Computed values

Q: What does HSE06 give for ZrCuTlSe3 (No. 63)?
A: The computed least direct gap is 1.09 eV.

Q: What does HSE06 give for PdSeO3 (No. 11)?
A: The computed least direct gap is 3.22 eV and the computed band gap with spin-orbit coupling is 2.80 eV.
Experiment gives PdSeO3 (P21/m) an optical gap of 2.71 eV (nanostructure, 2 layers, UV-vis absorption).

Q: What does HSE06 give for trigonal NbLiO3?
A: The computed least direct gap is 5.11 eV and the computed band gap with spin-orbit coupling is 4.99 eV.
When it is measured, the smallest direct gap is 4.12 eV (optical absorption) and the optical gap is 3.8 eV (single crystal, onset of fundamental absorption, approximate).

Q: What does HSE06+D3 give for In2Ca5Sb6 (No. 55)?
A: The computed least direct gap is 0.58 eV, the computed band gap with spin-orbit coupling is 0.47 eV, the density is 5.18 g/cm³ and the energy above competing phases is -17 meV/atom.
Experiment gives In2Ca5Sb6 (Pbam) an optical gap of 0.64 eV (Ca5Ga2As6 type, optical absorption) and a density of 4.9 g/cm³ (orthorhombic, calculated density).

Q: What does HSE06 give for ilmenite-type MgGeO3 (R-3)?
A: The computed least direct gap is 6.08 eV and the computed band gap with spin-orbit coupling is 5.94 eV.
In the lab, MgGeO3 (Pbca) shows an optical gap of 5.68 eV (polycrystal, 295 K, diffuse reflectance).

Q: What does HSE06 give for ordered PbZr0.6Ti0.4O3 (No. 8)?
A: The computed least direct gap is 3.88 eV, the computed band gap with spin-orbit coupling is 3.64 eV, the density is 7.92 g/cm³ and the energy above competing phases is 42 meV/atom.

Task: estimate the HSE06 result for orthorhombic TiGd2O5.
Answer: computed least direct gap 5.32 eV, density 6.61 g/cm³ and energy above competing phases -42 meV/atom

Task: estimate the HSE06+D3 result for DySbTe3 (No. 160) (remark: 4f levels left out).
Answer: computed least direct gap 0.93 eV

Q: What does r²SCAN give for MgLa2O2Se2 (No. 115)?
A: The computed least direct gap is 3.20 eV.

Task: estimate the HSE06 result for InLuO3 (No. 185).
Answer: computed least direct gap 3.56 eV

Q: What does HSE06 give for Sr6CdZrB6O18 (No. 148)?
A: The computed least direct gap is 5.99 eV and the computed band gap with spin-orbit coupling is 5.92 eV.

Q: What does HSE06 give for YNbO8Se2 (No. 64)?
A: The computed least direct gap is 3.86 eV.

Q: What does HSE06 give for BeGeN2 (No. 33)?
A: The computed least direct gap is 5.10 eV, the computed band gap with spin-orbit coupling is 5.09 eV, the density is 4.99 g/cm³ and the energy above competing phases is -150 meV/atom.
Measurements on BeGeN2 (Pmc21) find a band gap of 4.9 eV (powder, diffuse reflectance).

Q: What does HSE06 give for Mg2SnO4 (Pbam)?
A: The computed least direct gap is 4.80 eV, the density is 4.96 g/cm³ and the energy above competing phases is 48 meV/atom.
As measured, Mg2SnO4 (Fd-3m) has a density of 4.74 g/cm³.

Q: What does HSE06 give for Sn2CaO5 (No. 63)?
A: The computed least direct gap is 3.36 eV, the computed band gap with spin-orbit coupling is 3.29 eV, the density is 5.23 g/cm³ and the energy above competing phases is 80 meV/atom.

Q: What does HSE06 give for GaAgTeSe (No. 9)?
A: The computed least direct gap is 1.28 eV and the computed band gap with spin-orbit coupling is 1.16 eV.

Task: estimate the HSE06 result for VCaNaO4 (No. 63).
Answer: computed least direct gap 5.34 eV

Task: estimate the HSE06 result for orthorhombic BaSi2O5.
Answer: computed least direct gap 6.77 eV

Q: What does HSE06 give for SrZnO2 (P3121)?
A: The computed least direct gap is 3.85 eV and the computed band gap with spin-orbit coupling is 3.85 eV.
Measurements on SrZnO2 (Pnma) find a band gap of 3.95 eV (nanostructure, optical absorption edge).

Task: estimate the r²SCAN+U result for BaMo(PO4)2 (P-1).
Answer: computed least direct gap 1.78 eV and computed band gap with spin-orbit coupling 1.74 eV

Q: What does r²SCAN give for TiGa4O8 (No. 64) (ISPIN = 1)?
A: The computed least direct gap is 2.82 eV.

Task: estimate the HSE06 result for LiNbO3-type FeScO3 (R3c).
Answer: computed least direct gap 4.12 eV

Task: estimate the r²SCAN result for Cs2FeO4 (Pnma).
Answer: computed least direct gap 1.89 eV

Task: estimate the HSE06 result for double perovskite WMgGdNaO6.
Answer: computed least direct gap 5.09 eV